First-principles data

trigonal Ba3CdNb2O9 (P-3m1, No. 164) | HSE06 | calculated band gap 4.49 eV
Ag2HgI4 (Pmn21) | r²SCAN | volume 38.4 Å3/atom [experiment: Ag2HgI4 (I-4): volume 36.01 Å³/atom (diffraction)]
monoclinic Zr7Ga (C2/c, No. 15) | r²SCAN | formation energy per atom -0.12 eV per atom
GaGeTe (R-3m) | r2SCAN+rVV10 | E_hull (compound itself excluded from the hull) -3 meV atom⁻¹